Simulation summary

monoclinic Ba2BiTaO6 (C2/m) by r2SCAN meta-GGA -> mean electron effective mass 0.50 m_e
trigonal Al3B3P4As2 (P3m1) by PET-OMAD-S (machine-learned potential) -> shear modulus (Hill average) 55.01 GPa, Young's modulus (Hill average) 139.3 GPa, elastic constant C11 163.1 GPa, elastic constant C12 54.97 GPa, elastic constant C13 57.67 GPa, elastic constant C33 241.9 GPa
Ruddlesden–Popper Sr3Ti2O7 (I4/mmm), +0.75% biaxial strain in the (100) plane by MACE-MPA-0+D3(BJ) (machine-learned potential) -> volume 13 Å³/atom; vs experiment: unstrained Sr3Ti2O7 (I4/mmm): volume = 12.92 Å³/atom (diffraction)
tetragonal Ba5Sb2OS (P4/mmm) by MVS -> mean electron effective mass 0.30 m_e
tetragonal Ti2Cr3 (I4/mmm) by DFT (PBEsol) -> volume 13 Å³/atom
monoclinic SrGaTaO5 (C2/c) by r2SCAN meta-GGA -> calculated band gap 4.1 eV
tetragonal AgAlSiS4 (I-4) by DFT (PBEsol) -> formation energy -0.7 eV/atom
alpha-WP2, [010], [100] shear strain component = +3.38% by r2SCAN meta-GGA -> mean distance to the nearest neighbour 2.374 Å, shortest distance from P to its first shell of neighbours 2.184 Å, longest distance from P to its first shell of neighbours 2.785 Å
monoclinic Zr8Co4SnSb3 (Cm) by PET-OMat-S (machine-learned potential) -> bulk modulus 112 GPa
monoclinic PbZrP2O8 (C2/m), in the unit cell of BaZrP2O8 by DFT-LDA (remark: doubtful) -> mean electron effective mass 1.22 m_e
hexagonal AgCu6In (P-6m2) by PET-OMat-S (machine-learned potential) -> lowest optical phonon at the zone centre (negative if imaginary) 56.16 cm⁻¹
VTe (Cmcm), +1.2% uniaxial strain along [100] by HSE06 hybrid DFT -> largest spin moment on one atom 2.419 μB
palmierite-type Sr3V2O8, +1.5% (0001) biaxial strain by r²SCAN-L (remark: doubtful) -> hole mass (harmonic mean over directions) 2.372 m_e
monoclinic Sb2B2PAs3 (Cm) by PET-OMat-S (machine-learned potential) -> shear modulus (Hill average) 27.47 GPa, Young's modulus (Hill average) 68.93 GPa, Poisson's ratio (Hill average) 0.255, longitudinal speed of sound in a polycrystal 4.011 km/s, transverse speed of sound in a polycrystal 2.301 km/s, elastic Debye temperature 276.5 K
orthorhombic Pb3SnS4 (Pmm2), +1.2% axial strain in the [010] direction by rev-vdW-DF2 -> longest distance from Sn to its first shell of neighbours 3.241 Å, mean transverse strain -0.348 %
rhombohedral CdCN2 (R-3m), under biaxial strain of -2.4% in the (0001) plane, other dimensions fixed by vdW-DF3-opt1 (remark: doubtful) -> hole mass (harmonic mean over directions) 0.760 m_e
rhombohedral VPbO2 (R-3m) by BLYP -> net magnetic moment 0.4 μB/atom
triclinic C7H5NO5 (P-1) by HSE06+BSE -> binding energy of the lowest direct exciton 2.834 eV, energy of the lowest bright exciton 2.557 eV
triclinic C4H5N3O5 (P-1), -0.75% (001) biaxial strain by HSE06+D3 -> longest distance from O to its first shell of neighbours 1.228 Å
cubic ReNiSn (F-43m) by r2SCAN meta-GGA -> bulk modulus 162 GPa
trigonal ScBN2 (P3m1) by HSE06 hybrid DFT -> calculated smallest direct gap 3.214 eV, hole mass (harmonic mean over directions) 1.062 m_e
trigonal InAl2B5N8 (P3m1), in the unit cell of GaAl2B5N8 by HSE06+D3(BJ) -> density of states within about 0.4 eV of the Fermi level 0.139 states/eV per atom
tetragonal Mn3Co4Ge (P4/mmm) by SevenNet-l3i5 (machine-learned potential) (remark: doubtful: it relaxed to a cell whose proportions differ from the given one's by over 8%) -> volume 12 Å³/atom
tetragonal MgTe (P42/mnm), -0.5% axial strain in the [100] direction by HSE06+BSE -> reflectance at 589 nm 21.54 %, refractive index at 589 nm 2.732